DFT results

Compound, Symmetry, System, Method, Mean atomic volume [A^3/atom], observed
wurtzite InAs, P63mc, -0.8% biaxial strain in the (10-10) plane, MACE-MPA-0 (machine-learned potential), 29.5, unstrained InAs (F-43m): volume 27.79 Å³/atom (diffraction)
Y3In4Al2, C2/m, -, PET-OMat-S (machine-learned potential), 24.0, -